At the r²SCAN level, the (112) surface of Hf2Si in I4/mcm shows a specific surface energy of 2.39 J m⁻².
According to HSE, tetragonal AgF$_{2}$ in P4$_{1}$2$_{1}$2 has a calculated min. direct gap of 2.61 eV. In experiments on AgF2 (alpha-AgF2, Pbca), the band gap is 2.2 eV (ceramic, spectroscopic ellipsometry).
At the r²SCAN level, monoclinic ScPmSiO$_{5}$ in C2/c (remark: 4f moments left out) shows a net magnetic moment μ of 0.00 μB/atom.
According to r²SCAN+rVV10, cubic CdTe in Pm-3n has a bulk elastic modulus of 33 GPa. Measurements on CdTe (F-43m) find a bulk modulus of 42.9 GPa.